DFT results

CoCdSb4 [P21/c] | SevenNet-l3i5 (machine-learned potential) | shear modulus (Hill average): 15.41 GPa | Young's modulus (Hill average): 42.79 GPa | highest zone-centre vibration of the computed cell: 222.6 cm⁻¹
Ni2TlS2 [I4/mmm], (101) surface, 10.7 Å film | r2SCAN meta-GGA (remark: doubtful: it includes the strain energy of another functional's geometry) | surface energy: 0.44 J/m2
ScZnInO4 [R3m], (11-20) slab, 3.4 Å film | SevenNet-l3i5+D3(BJ) (machine-learned potential) | surface energy: 1.05 J/m2
Sn3GeS4Se4 [P3m1], atomically thin sheet, 2 layers | DFT-LDA | hole mass (harmonic mean over directions): 0.607 m_e
HfTi4N5 [R-3m], O_N center (site 2 of 3), 1 in 20 | r2SCAN meta-GGA | density of states within about 0.4 eV of the Fermi level: 0.393 states/eV per atom
LiFeAs (lithium iron arsenide) [P4/nmm], neutral V_Li center, 24-atom cell, from the pure elements | DFT (PBEsol) (remark: doubtful) | formation energy: 1.50 eV
Li2GaPTe [P4/mmm], (110) surface, 5.0 Å film | r2SCAN+D3(BJ) (remark: doubtful) | work function: 5.14 eV
wurtzite aluminum phosphide [P63mc], (10-10) slab, 6.7 Å film | HSE06@PBE | calculated smallest direct gap: 3.017 eV; vs expt.: bulk AlP (F-43m): smallest direct gap 3.6 eV (298 K)
rock-salt SrO [Fm-3m], (001) surface, 10.3 Å film | HSE06@PBE | electron affinity: 1.03 eV; vs expt.: SrO (Fm-3m): electron affinity 1 eV
Os [P63/mmc] | LAK (remark: doubtful) | density of states within about 0.4 eV of the Fermi level: 0.516 states/eV per atom
SnSi3Ge4 [P-43m], Sb_Sn center, 1 in 4 | r2SCAN meta-GGA | calculated widest gap near the Fermi level: 0.454 eV | calculated gap between filled and empty levels: 0.000 eV
beta-molybdenum ditelluride, atomically thin sheet, 1 layer | PBE+D3(BJ) | mean distance to the nearest neighbour: 2.732 Å | height between the outermost atoms: 4.146 Å | lattice constant a: 3.377 Å | lattice constant b: 6.341 Å
MgCdSn2O6 [R3], neutral O interstitial, 40-atom cell | PBE+D3 | calculated widest gap near the Fermi level: 1.240 eV | calculated gap between filled and empty levels: 1.240 eV
TiZrN2 [P4/mmm], (110) surface, 6.6 Å film | PET-OMAD-S (machine-learned potential) | surface energy: 1.30 J/m2
MnS2 (manganese disulfide) [Pa-3] | DFT (PBEsol) | lattice constant a: 5.437 Å | density: 4.920 g/cm³ | mean distance to the nearest neighbour: 2.255 Å | shortest distance between two atoms: 2.250 Å; vs expt.: MnS2 (hauerite, Pa-3): density 3.46 g/cm³ (from specific gravity)
LaLuN2 [P4/mmm], (110) slab, 12.4 Å film | DFT (PBEsol) (remark: doubtful: the k-points may have missed a band edge, or a crossing of bands) | electron affinity: 2.26 eV
La3Sc [Imm2], (100) slab, 7.2 Å film | DFT (PBEsol) | surface energy: 0.93 J/m2
ThHf2O6 [P-31m], neutral Li interstitial, 27-atom cell | r2SCAN meta-GGA | largest shift of a host atom: 0.194 Å
NiSi (nickel monosilicide) [Pmmn] | r2SCAN meta-GGA | density of states within about 0.4 eV of the Fermi level: 0.260 states/eV per atom
NbAs (niobium arsenide) [I41md], (100) slab, 6.9 Å film | DFT (PBEsol) | work function: 4.65 eV
In3PSb2 [Imm2] | DFT (PBEsol) | bulk modulus: 50 GPa
Cs2PtI6 (cesium platinum iodide) [Fm-3m] | DFT (PBEsol) | volume: 40.0 Å³/atom; vs expt.: volume 40.73 Å³/atom (diffraction)
Ge3C [R3m], (11-20) surface, 3.6 Å film | r2SCAN meta-GGA (remark: doubtful: it includes the strain energy of another functional's geometry) | surface energy: 0.54 J/m2
HfNb2Mo3N6 [P-62m] | DFT (PBEsol) | formation energy: -0.96 eV/atom
Pd4GeSi [C2/m], (100) slab, 13.2 Å film | DFT (PBE) | work function: 4.38 eV
CuO [P42/mmc], neutral Cu vacancy, 32-atom cell | DFT (PBEsol) | mean outward shift of the defect site's first shell of neighbours: 0.173 Å | largest shift of a host atom: 0.177 Å
ZrTaS4 [P2/m], atomically thin sheet, 2 layers | DFT (PBE) | work function: 5.28 eV
LuNi2B2C [I4/mmm], (100) surface, 3.5 Å film | r2SCAN meta-GGA | work function: 4.58 eV
FeB-type titanium monosilicide [Pnma], (001) slab, 5.0 Å film | DFT (PBEsol) | work function: 4.36 eV
Mg3Zn3Se5O [R3], neutral V_Zn center (site 2 of 3), 24-atom cell | DFT (PBEsol) (remark: doubtful: the moment doesn't fit the electron count, so bands are partly filled on this k-mesh) | net spin moment of the cell: 0.893 μB | largest spin moment on one atom: 0.102 μB
Sc4SSe3Te2, sheet | DFT-LDA | electron affinity: 5.29 eV
Cd6S5Se [P3m1], Ag_Cd center (site 3 of 6), 16.7% Ag | revPBE (remark: doubtful) | net spin moment of the cell: 0.027 μB | largest spin moment on one atom: 0.010 μB